Calculated properties

Task: estimate the PBE+D3 result for SbAgSn2Al2 (P-6m2) (at 1.5 GPa).
Answer: average volume per atom 22.1 Å3/atom

Q: What does revPBE give for AlN?
A: The average volume per atom is 10.7 Å3/atom.
Experiment gives it a volume of 10.43 Å³/atom (diffraction).

Q: What does DFT (LDA) give for CHf5N4 (I4/m)?
A: The average volume per atom is 11.3 Å3/atom.

Q: What does r2SCAN+D4 give for As2CdSrZn (P3m1) (ε_biax = +2% in the (0001) plane)?
A: The average volume per atom is 24.6 Å3/atom.

Q: What does PET-MAD-S 1.6 (machine-learned potential) give for CdPbPF (P-6m2)?
A: The average volume per atom is 27.6 Å3/atom.

Q: What does DFT-PBEsol give for O6RuSr2Ti (P4/mmm)?
A: The average volume per atom is 11.8 Å3/atom.

Task: estimate the DFT-r2SCAN result for Cd5MgS6 (P31m).
Answer: average volume per atom 25.0 Å3/atom

Task: estimate the PET-MAD-S 1.6 (machine-learned potential) result for BInNP (R3m).
Answer: average volume per atom 13.8 Å3/atom